First-principles data

derived from a search for surface states (r2SCAN) run on Mg1 O6 Pb2 W1 in Fm-3m (remark: may differ on a face or cut of like energy; the crystal distorts in a learned potential) finished: share of the crystal's semilocal gap that the face keeps = 100 %
r2SCAN meta-GGA run on Li2 Sn1 Sr1 Te4(301) in I-42m (remark: perhaps lowered by a distortion) finished: surface energy = 0.37 J/m2
r2SCAN meta-GGA run on antiperovskite Ca3BiN in Pm-3m finished: energy of formation = -1.22 eV/atom
r2SCAN+rVV10 run on Eu1 Mg1 Pd1 in Pnma finished: volume = 23.0 Å³/atom; vs measured: volume 23.96 Å³/atom (diffraction)
r2SCANh run on Ag3 Ge4 La12 Li1 S28 in P3 finished: net moment = 0.00 μB/atom
HSE06 hybrid DFT run on Co1 O5 Ru1 Sr1 in C2/c finished: computed band gap = 1.61 eV
r2SCAN meta-GGA run on Ca1 F5 V1 in C2/c finished: volume = 14.5 Å³/atom
a search for surface states (r2SCAN) run on Mg3 N1 Sb1 in Pm-3m, face: (3 1 0) finished: computed part of the gap that surface states fill = 0.37 eV, computed reach of filled surface states into the gap = 0.26 eV, computed reach of empty surface states into the gap = 0.11 eV
r2SCAN meta-GGA run on beta-Sr2SiO4 in P21/c finished: density = 4.54 g/cm³, energy above competing phases = -59 meV/atom, cohesive energy = 6.10 eV/atom; vs measured: Sr2SiO4 (phase not stated): density 4.506 g/cm³
r2SCAN+rVV10 run on Ge3 Se2 Te1 in P3m1, neutral point defect v(Ge), Ge-rich conditions finished: defect formation energy = -0.16 eV
r2SCAN meta-GGA run on N3 Sc1 Ti2 in P-3m1 finished: density = 5.05 g/cm³, energy above competing phases = 0 meV/atom, cohesive energy = 6.65 eV/atom, states at Fermi level = 0.32 per eV per atom
band alignment in G0W0 (on r2SCAN's bands) run on 2H-SiC(10-10) finished: ionisation energy by G0W0 at the most stable face = 6.69 eV, electron affinity by G0W0 = 3.19 eV; vs measured: SiC (phase not stated): ionisation energy 6.46 eV (p-type; sum of electron affinity and band gap), electron affinity 4 eV
r2SCAN+rVV10 run on Br3 Ca3 Sb1 in Pm-3m finished: density = 3.58 g/cm³, energy above competing phases = -6 meV/atom, cohesive energy = 3.91 eV/atom
r2SCAN+rVV10 run on Pr2CoSn4 in Amm2 finished: density = 7.69 g/cm³, energy above competing phases = 5 meV/atom, states at Fermi level = 0.44 per eV per atom
r2SCAN meta-GGA run on La2PdCu3 in Fmmm finished: energy of formation = -0.39 eV/atom
r2SCAN meta-GGA run on Ga1 Mn1 Ni3 in Immm finished: shear modulus = 75 GPa, Young's modulus = 197 GPa
r2SCAN meta-GGA run on Gd2Os in I4/mmm finished: shear modulus = 26 GPa, Young's modulus = 68 GPa
r2SCAN meta-GGA run on Al1 C1 Hf1 Nb1 in P-3m1 finished: net moment = 0.00 μB/atom
r2SCANh run on Mg8BeZn7Si16As32 in I-4 finished: computed band gap = 1.89 eV
r2SCAN meta-GGA run on Zn2VN3 in Cmc21 finished: density = 5.40 g/cm³, energy above competing phases = -125 meV/atom, cohesive energy = 4.26 eV/atom
r2SCAN meta-GGA run on Ni3 P2 Zr1 in C2/m finished: volume = 12.5 Å³/atom
r2SCAN, against HSE06's band edges run on Mg1 O3 Zr1 in R3c, point defect Br(i) finished: defect's donor level, below the conduction-band bottom = 3.72 eV, defect's acceptor level, above the valence-band top = 2.74 eV, defect's deepest level, from the nearer band edge = 2.74 eV
r2SCAN meta-GGA run on Bi1 La2 Te1 in R-3m finished: shear modulus = 29 GPa, Young's modulus = 74 GPa
r2SCAN meta-GGA run on hexagonal GdCl3 finished: shear modulus = 20 GPa, Young's modulus = 51 GPa
r2SCAN meta-GGA run on Bi5 Nb1 O15 Ti1 W1(100) in C2 finished: surface energy = 0.89 J/m2
r2SCAN meta-GGA run on Ba-I finished: energy of formation = 0.00 eV/atom
r2SCAN+rVV10 run on O4 Pb1 U1(100) in Pbcm finished: semilocal electron affinity = 3.28 eV, semilocal ionisation energy = 4.90 eV
r2SCAN meta-GGA run on Hf2In in I4/mcm, (112) surface finished: work function = 3.96 eV
r2SCAN meta-GGA run on 2H-CuScO2, neutral point defect v(O), O-rich conditions finished: defect formation energy = 5.69 eV
r2SCAN meta-GGA run on C2 Ga1 Ta4 in Cmcm finished: energy of formation = -0.57 eV/atom
r2SCAN meta-GGA run on FeAsTe in P21/c finished: volume = 17.9 Å³/atom
r2SCAN+rVV10 run on P4 Se4(101) in P21/c finished: surface energy = 0.20 J/m2